Calculated properties

Crystal; Symmetry; Case; Theory; Result; experiment
Hg8Pd20Ta11; Cm; (001) surface; r²SCAN+rVV10; surface energy 0.5 J/m²; -
KAs; P212121; -; r²SCAN+rVV10; "crystal density 3.10 g/cm³; cohesive energy 2.58 eV per atom"; -
IrCe4O9; Fmmm; -; r2SCAN meta-GGA; volume 13 Å3/atom; -
Pd6Sr2Si; R-3m; -; r2SCAN meta-GGA; "crystal density 8.37 g/cm³; formation energy ΔEcp relative to the most competing phases -13 meV per atom; cohesive energy 4.36 eV per atom; DOS(EF) 0.23 per eV per atom"; -
Mg3SiTe; R-3m; -; r²SCAN+rVV10; ΔEf -0.5 eV per atom; -
HfCo2Si2; I4/mmm; -; r2SCAN meta-GGA; bulk modulus 207 GPa; -
B2 RuGa; Pm-3m; -; r²SCAN+rVV10; volume 13 Å3/atom; volume 13.64 Å³/atom (diffraction)
HfGeTe; P4/nmm; -; r2SCAN meta-GGA; "shear modulus G 58 GPa; Young's modulus 145 GPa"; -
ordered CuGa0.5Al0.5Te2; I-4; interstitial H atom (H_{i}); the study of a defect (r²SCAN, against HSE06's band edges); mid-gap defect formation energy in the most favourable chemical-potential limit 1.84 eV; -
W5Sr7O22; P-1; -; HSE06 hybrid DFT; "calculated minimum vertical gap between the valence and conduction bands 4.12 eV; crystal density 5.80 g/cm³"; -
FeCoN; P4mm; -; r2SCAN meta-GGA; ΔEf 0.0 eV per atom; -
Nb5Se8; P63/mmc; (0001) surface, slab: large; r2SCAN meta-GGA; adsorption energy E_ads of H at the r2SCAN level -0.52 eV; -
rhombohedral perovskite lanthanum aluminum oxide; -; -; r2SCAN meta-GGA; "crystal density 6.51 g/cm³; formation energy ΔEcp relative to the most competing phases -69 meV per atom; cohesive energy 6.83 eV per atom"; density 6.532 g/cm³ (perovskite, from unit-cell volume)
FeAlAs2O8; C2; neutral vacant O site (Va_{O}); r²SCAN+U; vacancy-induced Δμ_tot 0.00 μ_B; -
GaVCl3; R3c; -; r²SCAN+rVV10; "vertical energy gap from the conduction band edge to the next band up 0.32 eV; smallest energy separation to the next band among states near the valence band maximum 0.01 eV; smallest principal effective mass of holes 6.41 m_0; maximum eigenvalue of the hole effective-mass tensor 8.89 m_0; splitting between the spin-up and spin-down valence band maxima 0.00 eV; splitting between the top two valence bands at the VBM 0.05 eV"; -
Na2Si25C24H15I; P1; -; HSE06 hybrid DFT; calculated band gap 3.2 eV; -